Calculated properties

[r2SCAN+U] monoclinic CrTaO4 (chromium tantalum oxide) (P2_1/c, No. 14): band-gap shift per unit pressure = -16.5 meV/GPa, calculated band-gap deformation potential dE_g/d ln V = 3.81 eV, calculated change in the smallest direct energy gap per unit volumetric strain = 3.78 eV, volume dependence of the magnetic moment, ∂ln m/∂ln V = 0.24, bulk modulus −V(∂P/∂V) = 230 GPa; vs measured: CrTaO4 (alloy, P42/mnm): bulk modulus = 181 GPa